Simulation summary

compound; symmetry; system; functional; result; measured
tetragonal CuAl; No. 141; -; DFT-PBEsol; "ab-plane electron-phonon resistivity at room temperature 6.239 μΩ cm; e-ph resistivity at room temperature (I ∥ c) 7.958 μΩ cm; electron-phonon coupling strength λ 0.354; conduction-electron mean free path at room temperature 12.28 nm"; CuAl (C2/m): resistivity 11.4 μΩ cm, resistivity 8.7 μΩ cm (295 K)
cubic CTe2; No. 205; external pressure of 6 GPa; PBEsol+D3(BJ); average volume per atom 22.2 A^3/atom; -